Re2WTaTe8 [Pm] by rev-vdW-DF2 -> near-Fermi-level density of states (DOS, window half-width ≈ 0.4 eV) 0.440 states/eV per atom
marcasite FeS$_{2}$ [#58], (001) in-plane biaxial strain of +1% by DFT (PBE) (remark: without LO-TO splitting) -> highest optical phonon frequency at Γ 441 1/cm; vs lab value: unstrained FeS2 (Pnnm): highest zone-centre phonon 455 cm⁻¹ (Raman scattering)
Ca2 Fe1 O6 Sb1 [#11], under 4.5 GPa by DFT (PBE) (remark: not the ground state) -> first-shell Fe bond distance (max.) 2.109 Å, ΔV/V$_{0}$ -3.209 %
Na3SbS4 [I-43m] by MACE-MPA-0 (machine-learned potential) -> cell volume per atom 24.0 A^3/atom; vs lab value: Na3SbS4 (P-421c): volume 23.39 Å³/atom (diffraction)
Ga4 S2 Se1 Te1 [#42] by PET-OMAD-S (machine-learned potential) -> formation enthalpy -0.38 eV/atom
Se1 Te1 W1, free-standing 2D crystal by DFT (PBE) -> directional harmonic mean hole mass ⟨1/m$_{h}$*⟩⁻¹ 0.448 m₀
Al1 Ga1 In2 N4 [#156], under 3 GPa by SevenNet-0+D3(BJ) (machine-learned potential) -> cell volume per atom 13.1 A^3/atom
fcc Pt, (001) in-plane biaxial strain of +1.6% by MEAM (force field) -> strain energy 5.472 meV atom⁻¹, average in-plane stress (tensile positive) 3.482 GPa
ZrVTi2Si4 [Cmmm] by PET-OMat-S (machine-learned potential) -> compression modulus 128 GPa
Cd1 Ge1 N2 [#156], (10$\bar{1}$0) in-plane biaxial strain of +2% by DFT (PBEsol) -> calculated energy gap 0.00 eV
Ca2 O6 Sn1 Zr1 [#123] by DFT (PBE) -> calculated energy gap 2.54 eV
Al2 Ga1 N5 Y2 [#160] by DFT (LDA) -> formation enthalpy -1.36 eV/atom